{"compound": "cubic GaCo₂Ge", "space_group": "Fm-3m, #225", "system": "fixed Co₂AlGe cell", "method": "PBEsol+DMFT", "largest local d moment surviving at long times in the paramagnet [μB]": 0.333, "largest equal-time local magnetic moment of any d shell [μB]": 1.363, "quasiparticle mass enhancement 1/Z": 1.629}
{"compound": "rhombohedral Ag₃AsSe₃", "space_group": "R3c, #161", "method": "r²SCAN", "volume per atom [Å³/atom]": 24, "observed": "volume 23.06 Å³/atom (diffraction)"}
{"compound": "rhombohedral strontium nitride chloride (Sr₂NCl)", "space_group": "R-3m, #166", "method": "r²SCAN", "volume per atom [Å³/atom]": 23, "observed": "volume 22.81 Å³/atom (diffraction)"}
{"compound": "rhombohedral Ru₇W₆", "space_group": "R-3m, #166", "method": "r²SCAN", "minimum optical phonon frequency ω_min at the Γ point (imaginary modes negative) [cm⁻¹]": -87.25}
{"compound": "orthorhombic Ge₃Si₃C₂", "space_group": "Pmm2, #25", "system": "under uniaxial strain of -3.6% in the [001] direction", "method": "LDA", "reflectance (589 nm) [%]": 37.83, "n at 589 nm": 4.099, "extinction coefficient at 589 nm": 0.609, "n at 193 nm": 1.228, "extinction coefficient at 193 nm": 2.867}
{"compound": "orthorhombic AlGa₄As₃Sb₂", "space_group": "Imm2, #44", "method": "HSE06", "maximum distance from Al to its first-shell neighbors [angstrom]": 2.485}
{"compound": "CsRb2Ag3As2", "space_group": "R-3m", "system": "-1.5% biaxial strain in the (0001) plane", "method": "DD-RSH-CAM", "computed lowest direct bandgap [eV]": 2.312}
{"compound": "tetragonal InZn₂Y₂", "space_group": "P4/mbm, #127", "method": "PET-OMAD-S (machine-learned potential)", "shear modulus (VRH average) [GPa]": 35.91, "Young's modulus (Voigt–Reuss–Hill average) [GPa]": 91.10, "elastic constant C11 [GPa]": 110.4, "elastic constant C12 [GPa]": 32.61, "elastic constant C13 [GPa]": 53.83, "elastic constant C33 [GPa]": 88.83}
{"compound": "α-yttrium disilicate", "system": "under uniaxial strain of +0.5% in the [001] direction", "method": "r²SCAN", "remark": "without LO-TO splitting", "top zone-centre optical mode [cm⁻¹]": 1040}
{"compound": "trigonal Al₅InN₆", "space_group": "P3m1, #156", "system": "-1% equibiaxial strain in (0001)", "method": "HSE06@PBE", "computed band gap [eV]": 2.5}
{"compound": "tetragonal Li₂Co₅Fe", "space_group": "I4/mmm, #139", "system": "fixed FeCo₅Zn₂ cell", "method": "GGA-PBEsol", "mean nearest-neighbor separation [angstrom]": 2.404, "mean Li-site bond distance (CN = 14) [angstrom]": 2.628}
{"compound": "tetragonal ReCs₂F₂I₄", "space_group": "I4/mmm, #139", "method": "BEEF-vdW", "maximum atom-resolved spin moment [μB]": 2.387}
{"compound": "trigonal PbGe₃C₂", "space_group": "P3m1, #156", "system": "-2.25% equibiaxial strain in (11-20)", "method": "r²SCAN", "a-axis lattice constant [angstrom]": 3.625, "cell parameter along the c axis [angstrom]": 8.973, "D_calc [g/cm³]": 7.173, "mean nearest-neighbor separation [angstrom]": 2.034, "minimum first-shell distance around Ge [angstrom]": 1.929, "maximum distance from Ge to its first-shell neighbors [angstrom]": 2.200}
{"compound": "monoclinic MnGeF₄", "space_group": "C2/c, #15", "method": "PBEsol+DMFT", "largest local d moment surviving at long times in the paramagnet [μB]": 4.912, "largest equal-time local magnetic moment of any d shell [μB]": 4.921}
{"compound": "monoclinic SnPdS₄", "space_group": "P2/m, #10", "method": "PBEsol+DMFT", "largest local d moment surviving at long times in the paramagnet [μB]": 0.000, "largest equal-time local magnetic moment of any d shell [μB]": 0.991}
{"compound": "monoclinic Ti₂Si₂O₇", "space_group": "C2/m, #12", "system": "under uniaxial strain of +2.25% in the [010] direction", "method": "r²SCAN", "remark": "doubtful: it relaxed to a cell whose proportions differ from the given one's by over 8%", "maximum atom-resolved spin moment [μB]": 0.904, "strain energy per atom [meV atom⁻¹]": 2.000, "uniaxial stress (+ tensile, − compressive) [GPa]": 2.804}
{"compound": "hexagonal zinc telluride (ZnTe)", "space_group": "P6₃mc, #186", "system": "+2% equibiaxial strain in (0001)", "method": "AM05", "volume per atom [Å³/atom]": 29, "observed": "unstrained ZnTe (F-43m): volume 28.22 Å³/atom (diffraction)"}
{"compound": "rhombohedral TiSHI", "space_group": "R3m, #160", "method": "HSE06+BSE", "median photon energy of the optical transitions [eV]": 3.776}
{"compound": "orthorhombic Cu₅Co₃", "space_group": "Pmm2, #25", "method": "r²SCAN", "formation energy [eV atom⁻¹]": 0.1}
{"compound": "tetragonal FeRuCaGe₂", "space_group": "I-4m2, #119", "method": "r²SCAN", "net magnetization [μB/atom]": 0.5}
{"compound": "cubic InNi₆O₈", "space_group": "Fm-3m, #225", "method": "MACE-MPA-0 (machine-learned potential)", "minimum optical phonon frequency ω_min at the Γ point (imaginary modes negative) [cm⁻¹]": 106.0}
{"compound": "cubic NbFeF₆", "space_group": "Fm-3m, #225", "system": "under 3 GPa", "method": "r²SCAN", "maximum atom-resolved spin moment [μB]": 3.689}
{"compound": "In2Ga2P3As", "space_group": "Pm", "system": "+0.75% biaxial strain in the (001) plane", "method": "GGA-PBEsol", "strain energy per atom [meV atom⁻¹]": 1.090, "direction-averaged in-plane stress σip (positive for tension) [GPa]": 1.047}
{"compound": "NiAgPd2Au2", "space_group": "P3m1", "method": "HSE06", "computed band gap [eV]": 0.0}